ZrZnGa₂ (P4/mmm), neutral point defect V_Zr, 32-atom cell, from the pure elements
functional: hybrid DFT (HSE06)
remark: doubtful: it includes the strain energy of another functional's geometry
energy of formation: 2.62 eV

YPt2B2C (I4/mmm), neutral C interstitial, 30-atom cell, from the pure elements
functional: DFT (PBEsol)
energy of formation: 3.05 eV

Cs2MoOF5 (I4mm), (100) surface, 9.7 Å film
functional: hybrid DFT (HSE06)
ionisation energy: 5.86 eV

Nb3MoS7Se (R3m), neutral S vacancy (site 7 of 7), 36-atom cell
functional: GFN1-xTB (tight binding)
N(E) within ~0.4 eV of E_F: 0.743 states/eV per atom

Pb₁₀Mg₂Te₅Se₆S (I4mm)
functional: DFT (r2SCAN)
CBM effective mass: 0.16 mₑ

RhNi3Se8 (P-3m1), sheet, 2 layers
functional: r2SCAN+D3(BJ)
calculated band gap: 0.00 eV

MoAl₅ (P6₃22), point defect Ti_Al (site 3 of 3), 1 in 30
functional: r2SCAN+SOC
N(E) within ~0.4 eV of E_F: 0.229 states/eV per atom

SrCuMnTe3 (P21/m), (010) surface, 4.1 Å film
functional: DFT (PBEsol)
ionisation energy: 4.86 eV

Ru₂IrCo (P6̄m2)
functional: DFT (PBEsol)
elastic modulus C13: 189.7 GPa
elastic modulus C33: 603.8 GPa
elastic modulus C44: 131.0 GPa
maximum local spin moment: 0.981 μ_B
ν_VRH: 0.282
polycrystalline longitudinal elastic wave velocity v_l: 6.132 km s⁻¹

Hf2IrSi2, (100) film, about 8 Å thick (on the ordered crystal's own axes), with Co for the outermost Ir
functional: DFT (PBEsol)
N(E) within ~0.2 eV of E_F: 0.832 states/eV per atom
spin polarization P close to the Fermi level: 2.66 %
maximum local spin moment: 0.372 μ_B

In2Ga2S3Se (Cm), sheet, 2 layers
functional: HSE06+D3
remark: doubtful
ionisation energy: 6.54 eV

Ti₂NbAl₃ (Cmmm)
functional: DFT (PBEsol)
N(E) within ~0.2 eV of E_F: 0.695 states/eV per atom
VRH shear modulus G: 69.67 GPa
Hill Young's modulus E_H: 177.8 GPa
ν_VRH: 0.276
polycrystalline longitudinal elastic wave velocity v_l: 6.931 km s⁻¹
polycrystalline shear wave velocity: 3.856 km s⁻¹

LaRu₂Ga₃ (P6/mmm), point defect Zn_Ga, 1 in 18
functional: hybrid DFT (HSE06)
ΔE_sub: 0.58 eV

Fe₈RuSi₁₅ (I4mm)
functional: DFT-LDA
N(E) within ~0.4 eV of E_F: 0.476 states/eV per atom

K₃NbSe₂Te₂ (Fmm2), neutral point defect V_Nb, 32-atom cell
functional: MS-PBEl
total spin magnetic moment of the cell: 0.999 μ_B
maximum local spin moment: 0.209 μ_B

Al₂PSb (I4̄2d), (110) slab, 10.3 Å film
functional: DFT (PBEsol)
CBM depth below vacuum: 4.65 eV

W₂Cr (Cmcm), (001) slab, 4.3 Å film
functional: DFT-LDA
N(E) within ~0.2 eV of E_F: 1.079 states/eV per atom

monoclinic As₂Te₃, point defect Cd_Te (site 3 of 3), 1 in 18
functional: vdW-DF2
remark: doubtful: it includes the strain energy of another functional's geometry
ΔE_sub: 0.44 eV

Ca₄Ag₁₆BiSb₃ (P4̄3m)
functional: PET-MAD-S 1.6 (machine-learned potential)
ΔH_f: -0.22 eV/atom

RhPd₅ (Cmmm), (100) slab, 7.7 Å film
functional: HISS
remark: doubtful
N(E) within ~0.2 eV of E_F: 0.933 states/eV per atom

LaIrZn, slab model of the (112̄0) surface, about 11 Å thick, with Co for the outermost Ir
functional: DFT (r2SCAN)
N(E) within ~0.2 eV of E_F: 0.668 states/eV per atom

LaPdGa₂Si (Imm2)
functional: DFT (PBEsol)
N(E) within ~0.2 eV of E_F: 0.253 states/eV per atom

TaO₂ (P2₁/c), (010) slab, 9.6 Å film
functional: DFT (r2SCAN)
calculated band gap: 0.79 eV
measured: TaO2 (P42/mnm): band gap 0.3 eV (film, spectroscopic ellipsometry)

L12 MnNi₃
functional: PBEsol+DMFT
largest long-lived d-shell local moment in the paramagnetic state: 3.337 μ_B
maximum equal-time d-shell moment: 3.541 μ_B

Pt₆Te₇I (Cm), close pair
functional: DFT (PBEsol)
N(E) within ~0.4 eV of E_F: 0.350 states/eV per atom

LaNiAgSi2 (P4/nmm), (100) surface, 8.3 Å film
functional: r2SCAN+rVV10
calculated band gap: 0.00 eV

y-Y₂Si₂O₇, point defect Ti_Y, 1 in 8
functional: r2SCAN+D3(BJ)-ATM
ΔE_sub: 3.39 eV

Co₂Ni₃Pt₅Cu₆ (P1)
functional: DFT (PBEsol)
net magnetic moment μ: 0.36 μ_B/atom

Rh5Ge2Si (Pbam), (100) surface, 10.7 Å film
functional: r2SCAN+D3(BJ)
surface energy per unit area: 2.14 J m-2

CaLa2Si2 (P4/mbm), neutral B interstitial, 30-atom cell
functional: DFT (PBEsol)
N(E) within ~0.4 eV of E_F: 0.550 states/eV per atom

Na2AgAsS4 (I-4), (100) surface, 7.0 Å film
functional: hybrid DFT (HSE06)
calculated minimum vertical band gap: 3.021 eV

Ir6Al2B (Fm-3m), (111) surface, 9.1 Å film
functional: hybrid DFT (HSE06)
electron work function: 5.30 eV